r2SCAN gives rhombohedral GaPbAg2La4 in R-3m an a of 5.459 Å, a lattice constant c of 26.78 Å, a theoretical density of 7.556 g cm⁻³, a mean nearest-neighbour (NN) spacing of 3.251 Å, a min. Ag–1NN distance of 3.242 Å and a maximum first-shell bond length around silver of 3.889 Å.
PBEsol gives monoclinic FeBSi in C2/m an a of 7.079 Å, a unit-cell edge length b of 3.122 Å, a lattice constant c of 5.671 Å, a theoretical density of 5.288 g cm⁻³, a mean nearest-neighbour (NN) spacing of 1.976 Å and a lattice angle β of the conventional cell of 108.3 deg.
HSE06 predicts that orthorhombic MoBiN3 in Ama2 (+1% axial strain in the [100] direction) has an a of 3.800 Å, a unit-cell edge length b of 14.34 Å, a lattice constant c of 5.671 Å, a theoretical density of 7.456 g cm⁻³, a mean nearest-neighbour (NN) spacing of 1.933 Å and a min. N–1NN distance of 1.767 Å.
PBEsol predicts that PuOs2 in P63/mmc has an a of 5.284 Å, a lattice constant c of 8.594 Å, a theoretical density of 19.96 g cm⁻³, a mean nearest-neighbour (NN) spacing of 2.752 Å, a min. Os–1NN distance of 2.576 Å and a maximum first-shell bond length around osmium of 2.709 Å. In the lab, it shows a = 5.34, c = 8.68 Å (MgZn2 type) and a density of 19.2 g/cm³ (MgZn2 type, X-ray).
HSE06 predicts that NaCdF3 in R3c (+2% uniaxial strain along [11-20]) has an a of 5.769 Å, a lattice constant c of 15.11 Å, a theoretical density of 4.345 g cm⁻³, a mean nearest-neighbour (NN) spacing of 2.230 Å, a min. Na–1NN distance of 2.277 Å and a maximum first-shell bond length around sodium of 2.417 Å.
r2SCAN gives monoclinic NbTaO5 in Pm (at p = 5 GPa) an a of 3.813 Å, a unit-cell edge length b of 3.830 Å, a lattice constant c of 6.749 Å, a theoretical density of 6.204 g cm⁻³, a mean nearest-neighbour (NN) spacing of 1.909 Å and a min. Nb–1NN distance of 1.861 Å.
r2SCAN gives triclinic RbKSe2O8F2 in P1 an a of 5.520 Å, a unit-cell edge length b of 5.878 Å, a lattice constant c of 7.619 Å, a theoretical density of 3.253 g cm⁻³, a mean nearest-neighbour (NN) spacing of 1.746 Å and a min. Rb–1NN distance of 2.855 Å.
r2SCAN predicts that rhombohedral AlGa3Co4 in R-3m (at p = 3 GPa) has an a of 3.995 Å, a lattice constant c of 19.57 Å, a theoretical density of 8.690 g cm⁻³, a mean nearest-neighbour (NN) spacing of 2.436 Å, a min. Co–1NN distance of 2.426 Å and a maximum first-shell bond length around cobalt of 2.468 Å.
r2SCAN predicts that BaPdF5 in Immm (-0.5% biaxial strain in the (001) plane) has an a of 4.368 Å, a unit-cell edge length b of 6.681 Å, a lattice constant c of 8.939 Å, a theoretical density of 4.312 g cm⁻³, a mean nearest-neighbour (NN) spacing of 2.064 Å and a min. Ba–1NN distance of 2.532 Å.
r2SCAN gives monoclinic NiGe2 in C2/m (-1.5% axial strain in the [100] direction) an a of 8.179 Å, a unit-cell edge length b of 3.679 Å, a lattice constant c of 6.970 Å, a theoretical density of 7.564 g cm⁻³, a mean nearest-neighbour (NN) spacing of 2.417 Å and a min. Ni–1NN distance of 2.407 Å.
HSE06 gives orthorhombic CaN6 in Fddd (-3.6% equibiaxial strain in (100)) an a of 6.098 Å, a unit-cell edge length b of 10.70 Å, a lattice constant c of 11.04 Å, a theoretical density of 2.290 g cm⁻³, a mean nearest-neighbour (NN) spacing of 1.356 Å and a min. Ca–1NN distance of 2.487 Å. In experiments on CaN6 (Fddd), a = 5.954, b = 11.036, c = 11.331 Å (single crystal, single-crystal X-ray diffraction, on the paper's own axes). In experiments on unstrained CaN6 (Fddd), the density is 2.2 g/cm³.
HSE06 gives trigonal Pb3S2Te in P-3m1 (P-3m1 atomic arrangement with 33% mixed pairs) an a of 4.344 Å, a lattice constant c of 10.65 Å, a theoretical density of 7.761 g cm⁻³ and a mean nearest-neighbour (NN) spacing of 3.038 Å.